DFT results

- VIn$_{2}$Ga$_{2}$ (Fmmm, no. 69): DFT-PBEsol density of states within about 0.4 eV of the Fermi level 0.799 states/eV per atom, spin polarisation near the Fermi level -16.46 %, largest spin moment on one atom 0.507 μB, energy of mixing from VGa4 and VIn4 in the Im-3m structure 13.30 meV/atom
- anti-post-perovskite V$_{3}$PN: DFT-PBEsol formation energy -1.09 eV/atom
- L10 NbIr, tantalum incorporated on the iridium sublattice (TaIr), 1 out of 16: r2SCAN+SOC density of states within about 0.4 eV of the Fermi level 0.696 states/eV per atom
- delta-Al$_{3}$Ni$_{2}$, mercury incorporated on the aluminum sublattice (HgAl) (11-fold site), 1 out of 18: rev-vdW-DF2 (remark: doubtful: it includes the strain energy of another functional's geometry) substitution energy 1.68 eV
- TaS$_{2}$, arsenic incorporated on the sulfur sublattice (AsS) in a sheet, 1 out of 24: PET-OMAD-S (machine-learned potential) substitution energy 1.67 eV
- Hf$_{2}$SiAsTe$_{2}$, neutral hafnium on the tellurium site (HfTe) in a sheet, periodic cell with 54 atoms: AM05 (remark: doubtful) work function 4.02 eV
- Zr$_{2}$TiS$_{3}$Se$_{3}$ (R3, no. 146): r2SCAN+D3(BJ) onset of strong absorption (10 per μm) 1.317 eV, reflectance at 589 nm 45.18 %, refractive index at 589 nm 3.348, extinction coefficient at 589 nm 2.350, refractive index at 193 nm 1.668, extinction coefficient at 193 nm 1.855
- CuSn$_{2}$ (1 1 1) surface (Fm$\bar{3}$m, no. 225), film thickness 14.8 Å: DFT-PBEsol surface energy 0.59 J/m2
- Cs$_{2}$HfF$_{4}$Cl$_{2}$ (C2/m, no. 12), selenium incorporated on the chlorine sublattice (SeCl), 1 out of 8: DFT-HSE06 calculated widest gap near the Fermi level 3.540 eV, calculated gap between filled and empty levels 1.741 eV, net spin moment of the cell 1 μB, largest spin moment on one atom 0.680 μB
- SrCa2LaNi (P4/mmm), neutral Ni vacancy, 30-atom cell, from the pure elements: SOGGA (remark: doubtful: it includes the strain energy of another functional's geometry) formation energy 0.41 eV
- Pb$_{7}$S$_{2}$Se$_{2}$Te$_{3}$ (1 1 0) surface (P$\bar{1}$, no. 2), film thickness 8.5 Å: DFT-HSE06 calculated band gap 1.39 eV
- MoBiF$_{6}$ (R$\bar{3}$, no. 148): PBEsol+DMFT largest lasting moment of a d shell in the paramagnet 2.876 μB, largest instantaneous moment of a d shell 2.969 μB
- FeSb$_{2}$ (0 0 1) surface (Pnnm, no. 58), film thickness 7.8 Å: DFT-r2SCAN (remark: doubtful) calculated band gap 0.00 eV [observed: bulk FeSb2 (marcasite, orthorhombic Pnnm): band gap = 0.03 eV (single crystal, four-probe resistivity)]
- HgSbTeI (Cm), (010) surface, 4.2 Å film: DFT-HSE06 calculated band gap 2.30 eV
- Mg2IrSi2 (P4/mbm), (100) surface, 6.2 Å film: MS1 (remark: doubtful: it includes the strain energy of another functional's geometry) surface energy 1.51 J/m2
- Nb4AlB (P4/mcc), (101) surface, 5.8 Å film: DFT-PBEsol density of states within about 0.2 eV of the Fermi level 0.932 states/eV per atom
- MnNi$_{2}$S$_{6}$ (C2/m, no. 12), two-dimensional (2D) nanosheet, 2 monolayers: r2SCAN+rVV10 magnetic moment 0.33 μB/atom
- MgVO$_{2}$ (C2/m, no. 12): DFT-PBEsol calculated gap between filled and empty levels 0.000 eV
- hexagonal WO3 (P6/mmm), Mn substituting for W, 16.7% Mn: PBEsol+SOC (remark: doubtful: the moment doesn't fit the electron count, so bands are partly filled on this k-mesh) net spin moment of the cell 2.65 μB, largest spin moment on one atom 1.826 μB, largest orbital moment on one atom, in size 0.008 μB
- Zr$_{2}$Si (0 0 1) surface (I4/mmm, no. 139), film thickness 7.6 Å: DFT-r2SCAN surface energy 1.85 J/m2
- Co$_{2}$Pd$_{2}$Ni$_{3}$ (1 0 0) surface (Imm2, no. 44), film thickness 5.1 Å: DFT-PBEsol surface energy 2.40 J/m2
- CoPt$_{3}$ (I4/mmm, no. 139), iridium incorporated on the cobalt sublattice (IrCo), 1 out of 8: DFT-PBEsol density of states within about 0.4 eV of the Fermi level 1.320 states/eV per atom, spin polarisation near the Fermi level -23.31 %, net spin moment of the cell 20 μB, largest spin moment on one atom 1.981 μB
- BaZn$_{6}$Si$_{2}$ (P4/mmm, no. 123), cadmium incorporated on the zinc sublattice (CdZn) (12-fold site), 1 out of 24: optPBE-vdW density of states within about 0.4 eV of the Fermi level 0.282 states/eV per atom
- HfTa$_{2}$Nb$_{3}$N$_{6}$ (P$\bar{6}$m2, no. 187), neutral native nitrogen interstitial (N$_{\mathrm{i}}$), 48-atom supercell, elemental reference states: GAM (remark: doubtful: it includes the strain energy of another functional's geometry) formation energy 4.66 eV